1. Hf2WN3 (Immm): PBEsol (remark: without LO-TO splitting) top zone-centre optical mode 560 1/cm
2. Ag2S2Sr (I41/amd, no. 141), under uniaxial strain of -1% in the [110] direction: PBEsol (remark: without LO-TO splitting) top zone-centre optical mode 349 1/cm
3. Zr2Se (P63/mmc): optPBE-vdW (remark: without LO-TO splitting) top zone-centre optical mode 238 1/cm
4. MoTe2 (P63mc): r2SCAN+rVV10 (remark: without LO-TO splitting) top zone-centre optical mode 294 1/cm [lab value: MoTe2 (P63/mmc): highest zone-centre phonon 290 cm⁻¹ (micro-Raman)]